Simulation summary

1. BaTeSe₂ in P2/m, monoclinic: HSE06 theoretical minimum direct band gap 1.25 eV, theoretical band gap including spin-orbit coupling 0.77 eV, theoretical Eg^dir (with SOC) 1.22 eV
2. Hg₃MnO₂F₆ in P3̄m1, trigonal: r2SCAN+U+rVV10 theoretical minimum direct band gap 2.54 eV, theoretical band gap including spin-orbit coupling 2.45 eV
3. KNa₂AuO₂ (potassium sodium gold oxide) in Pnnm, orthorhombic: HSE06 theoretical minimum direct band gap 3.61 eV, theoretical band gap including spin-orbit coupling 3.46 eV, theoretical Eg^dir (with SOC) 3.49 eV
4. ceria (CeO₂): HSE06 theoretical minimum direct band gap 3.67 eV, theoretical band gap including spin-orbit coupling 3.44 eV; vs observed: smallest direct gap = 3.37 eV (fluorite, powder, diffuse reflectance), band gap = 3.2 eV (bulk)
5. RbAg₂SbCl₆ in R3, rhombohedral: HSE06 theoretical minimum direct band gap 4.02 eV, theoretical band gap including spin-orbit coupling 3.75 eV, theoretical Eg^dir (with SOC) 3.82 eV
6. SrCaMnTiO₆ in P4mm, tetragonal: HSE06 theoretical minimum direct band gap 1.76 eV
7. NaLiHfBr₆ (sodium lithium hafnium bromide) in P3̄1c, trigonal: HSE06 theoretical minimum direct band gap 4.44 eV, theoretical band gap including spin-orbit coupling 4.20 eV, theoretical Eg^dir (with SOC) 4.29 eV
8. Ba₂MnNbO₆ (barium manganese niobium oxide) in I4/mmm, tetragonal: HSE06 theoretical minimum direct band gap 2.82 eV
9. Rb4CrSe4 in P42/nmc: HSE06 theoretical minimum direct band gap 1.99 eV
10. SmYNCl3 in C2/m: HSE06 (remark: 4f levels left out) theoretical minimum direct band gap 3.84 eV
11. CuAlSiSe4 in I-4: HSE06 theoretical minimum direct band gap 3.18 eV, theoretical band gap including spin-orbit coupling 3.11 eV
12. CaSbF₅ in C2/c, monoclinic: HSE06 theoretical minimum direct band gap 5.83 eV, theoretical band gap including spin-orbit coupling 5.80 eV, theoretical Eg^dir (with SOC) 5.80 eV
13. C₁₆H₁₄N₄O₄ in P2₁/c, monoclinic: r2SCAN+rVV10 theoretical minimum direct band gap 3.44 eV
14. X2-Er2SiO5 in C2/c: r2SCAN (remark: 4f levels left out) theoretical minimum direct band gap 5.40 eV
15. Mg₂(BO₃)F in R3̄c, rhombohedral: r2SCAN theoretical minimum direct band gap 5.43 eV
16. SrCoO₂Br in Cmcm, orthorhombic: HSE06 theoretical minimum direct band gap 3.53 eV
17. barite-type CaSO₄: HSE06 theoretical minimum direct band gap 8.17 eV, theoretical band gap including spin-orbit coupling 8.14 eV
18. CsCrPuS3 in Cmcm: HSE06 theoretical minimum direct band gap 0.85 eV
19. RbPuGe₂Cl₈ in P1̄, triclinic: HSE06 theoretical minimum direct band gap 3.36 eV
20. Na₂LiInSb₂ (sodium lithium indium antimonide) in Ibam, orthorhombic: HSE06 theoretical minimum direct band gap 0.70 eV, theoretical band gap including spin-orbit coupling 0.22 eV, theoretical Eg^dir (with SOC) 0.51 eV
21. Na2Tl2CoF6 in C2/m: r2SCAN+U theoretical minimum direct band gap 2.60 eV, theoretical band gap including spin-orbit coupling 2.23 eV
22. C₁₄H₁₀F₂O₄S₂ in P1̄, triclinic: HSE06 theoretical minimum direct band gap 3.28 eV, theoretical band gap including spin-orbit coupling 3.22 eV
23. Ga₂(SO₄)(TeO₃)(OH)₂ in P2₁/m, monoclinic: HSE06 theoretical minimum direct band gap 6.08 eV, theoretical band gap including spin-orbit coupling 5.94 eV, theoretical Eg^dir (with SOC) 5.96 eV
24. RbBr₂F₁₁ in I4/mcm, tetragonal: HSE06 theoretical minimum direct band gap 4.46 eV, theoretical band gap including spin-orbit coupling 4.42 eV